Computed values

hexagonal niobium disilicide
functional: MACE-MPA-0 (a learned potential that was trained on PBE), at its own relaxed structure and not DFT's
formation energy: -0.57 eV per atom
experimental value: formation enthalpy -138.2 kJ/mol

C15 Cr<sub>2</sub>Zr
functional: r2SCAN
spin moment of Cr: 2.65 μB

titanium tetrachloride (TiCl<sub>4</sub>) (P2<sub>1</sub>/c)
functional: PBE+D3
lattice constant a: 9.679 Å
lattice constant b: 6.490 Å
lattice constant c: 9.685 Å
cell angle β: 102.03 degrees

gadolinium gallium garnet (Gd<sub>3</sub>Ga<sub>5</sub>O<sub>12</sub>) (Ia-3d)
functional: r2SCAN
spin moment of Gd: 6.89 μB

MnCu<sub>6</sub>La<sub>4</sub>S<sub>10</sub> (P-1)
functional: PBEsol
remark: in its own antiferromagnetic order
magnetic moment: 0.00 μB per atom

CsCl-type PdLu
functional: r2SCAN
lattice constant a: 3.423 Å
experimental value: a = 3.415 Å (CsCl type)

alpha-arsenic telluride
functional: PBE
bulk modulus: 14 GPa
experimental value: bulk modulus 24 GPa (powder, high-pressure X-ray diffraction)

L12 Pd<sub>3</sub>Fe
functional: RPBE
formation energy: -0.12 eV per atom
experimental value: formation enthalpy -63.99 kJ/mol (high-temperature direct synthesis calorimetry)